Computed values

When tetragonal beryllium tin telluride (BeSnTe$_2$) (I-42d, #122) is calculated with HSE06+D3, the calculated direct band gap is 0.38 eV, the calculated energy gap including spin-orbit interaction is 0.09 eV, the density is 5.81 g cm⁻³ and the formation energy with respect to competing phases is 232 meV atom⁻¹. When monoclinic yttrium tantalum oxide (YTa$_3$O$_9$) (P2$_1$/m, #11) is calculated with HSE06 hybrid DFT, the calculated direct band gap is 5.09 eV. We ran HSE06 hybrid DFT on rhombohedral HfCu$_3$Te$_3$I (R3m, #160) and found that its calculated direct band gap is 2.26 eV. When triclinic magnesium zirconium nitride (Mg$_4$ZrN$_4$) (P-1, #2) is calculated with HSE06 hybrid DFT, the calculated direct band gap is 2.54 eV. We ran HSE06 hybrid DFT on Cs2Cd2Te3 (C2/c) and found that its calculated direct band gap is 2.09 eV. When trigonal GaIn$_2$AsSe$_3$ (P3m1, #156) is calculated with HSE06+D3, the calculated direct band gap is 1.40 eV, the calculated energy gap including spin-orbit interaction is 1.24 eV, the density is 5.79 g cm⁻³ and the formation energy with respect to competing phases is 1 meV atom⁻¹. We ran r2SCAN meta-GGA on hexagonal gallium aluminum phosphide (Ga$_2$AlP$_3$) (P6$_3$mc, #186) and found that its calculated direct band gap is 2.18 eV. When cubic cadmium iridium selenide (CdIr$_2$Se$_4$) (Fd-3m, #227) is calculated with HSE06 hybrid DFT, the calculated direct band gap is 1.75 eV. We ran HSE06 hybrid DFT on tetragonal zinc gallium oxide (ZnGa$_2$O$_4$) (P4$_1$22, #91) and found that its calculated direct band gap is 3.68 eV and its calculated energy gap including spin-orbit interaction is 3.68 eV. When AcAlO3 (Pm-3m) is calculated with HSE06 hybrid DFT, the calculated direct band gap is 5.59 eV. We ran r2SCAN meta-GGA on rhombohedral indium tungsten oxide (In$_6$WO$_{12}$) (R-3, #148) and found that its calculated direct band gap is 0.52 eV. We ran HSE06 hybrid DFT on orthorhombic titanium niobium oxide (Ti$_2$Nb$_2$O$_9$) (Pmmn, #59) and found that its calculated direct band gap is 4.37 eV. We ran HSE06 hybrid DFT on Ca2AuP (Fm-3m) and found that its calculated direct band gap is 0.62 eV. We ran HSE06 hybrid DFT on Rb2YScS4 (R-3m) and found that its calculated direct band gap is 3.71 eV. We ran HSE06 hybrid DFT on orthorhombic cesium potassium mercury germanide (CsKHgGe) (Pbcm, #57) and found that its calculated direct band gap is 0.72 eV. We ran HSE06 hybrid DFT on monoclinic sodium lithium lutetium oxide (Na$_3$Li$_3$Lu$_4$O$_9$) (P2$_1$/m, #11) and found that its calculated direct band gap is 4.59 eV and its density is 6.62 g cm⁻³. When monoclinic CuSiB$_6$ (P2$_1$/c, #14) (no spin) is calculated with HSE06 hybrid DFT, the calculated direct band gap is 1.92 eV and the density is 3.67 g cm⁻³. When monoclinic cesium sodium tin antimonide (CsNaSn$_2$Sb$_2$) (Pm, #6) is calculated with HSE06 hybrid DFT, the calculated direct band gap is 1.24 eV. We ran rev-vdW-DF2 on triclinic molybdic anhydride (MoO$_3$) (P-1, #2) and found that its calculated direct band gap is 1.86 eV. As measured, MoO3 (orthorhombic alpha-MoO3, Pnma) has a smallest direct gap of 3.2 eV (nanostructure, diffuse reflectance spectroscopy). We ran HSE06 hybrid DFT on orthorhombic Ag$_2$Te$_2$O$_7$ (Imma, #74) and found that its calculated direct band gap is 0.70 eV. When orthorhombic magnesium mercury cadmium sulfide (Mg$_2$HgCdS$_4$) (Pmm2, #25) is calculated with HSE06 hybrid DFT, the calculated direct band gap is 2.53 eV. When monoclinic Ga$_7$GeAs$_3$S$_4$ (Pm, #6) is calculated with HSE06 hybrid DFT, the calculated direct band gap is 1.46 eV. We ran HSE06 hybrid DFT on trigonal lithium aluminum tungsten nitride (LiAlW$_2$N$_4$) (P-3m1, #164) and found that its calculated direct band gap is 1.36 eV and its calculated energy gap including spin-orbit interaction is 0.94 eV. We ran HSE06 hybrid DFT on trigonal aluminum rhodium oxide (Al$_2$Rh$_4$O$_9$) (P-3c1, #165) and found that its calculated direct band gap is 3.16 eV, its calculated energy gap including spin-orbit interaction is 3.10 eV, its density is 6.89 g cm⁻³ and its formation energy with respect to competing phases is 68 meV atom⁻¹.